DFT results

PBE+U predicts that holmium ferrite (HoFeO₃) (#62) has an a of 5.623 Å, a b-axis length of 7.680 Å and a c lattice constant of 5.296 Å. Experiment gives it a = 5.591, b = 7.602, c = 5.278 Å (diffraction, on the paper's own axes).
MS2 gives HfZrTiTe6 (R3) an electronic DOS in a window of about ±0.2 eV centered on the Fermi energy of 0.355 states/eV per atom.
PBEsol+D3(BJ) gives Bi1 N2 P1 Sr6 (#225) a theoretical smallest valence-to-conduction band gap at the same k-point of 0.263 eV.
GGA-PBEsol gives cubic BaZrO3 (Pm-3m) (on the lattice of SrZrO3) an average nearest-neighbour interatomic distance of 2.238 Å and a Ba-site bond length averaged over the 12 nearest neighbours of 2.923 Å.
GGA-PBE predicts that infinite-layer SrFeO₂ (↑↓↑↓ spin stacking of (110) planes) has a mass density of 5.213 g cm⁻³ and an average nearest-neighbour interatomic distance of 2.159 Å.
GFN1-xTB (tight binding) predicts that Mo2 S1 Se3 (#156) (remark: doubtful: it relaxed to a cell whose proportions differ from the given one's by over 8%) has an average volume per atom of 19.6 Å³ per atom.
PET-OMat-S (machine-learned potential) gives Ga3 In1 O6 (#8) (ε_biax = -3% in the (010) plane) an average volume per atom of 11.4 Å³ per atom.
vdW-DF predicts that TiCoPt3Si10 (R3m) has an electronic DOS in a window of about ±0.4 eV centered on the Fermi energy of 0.304 states/eV per atom.
SevenNet-l3i5 (machine-learned potential) gives TiSn3S8 (R-3m) (remark: without LO-TO splitting) a highest-frequency Γ mode without LO–TO splitting of 299 cm-1.
RPBE+D3 gives indium monobismuthide (InBi) (#59) (remark: doubtful) an average v_F of 10.12 10⁵ m/s.
optB88-vdW predicts that In1 Sb1 Se3 (#160) (under 8 GPa) has a theoretical energy band gap of 0.00 eV. As measured, In1 Sb1 Se3 (α, orthorhombic) at ambient pressure has a band gap of 1.1 eV.
MACE-MPA-0 (machine-learned potential) gives CdPdO2 (P4/mmm) a K_0 of 148 GPa.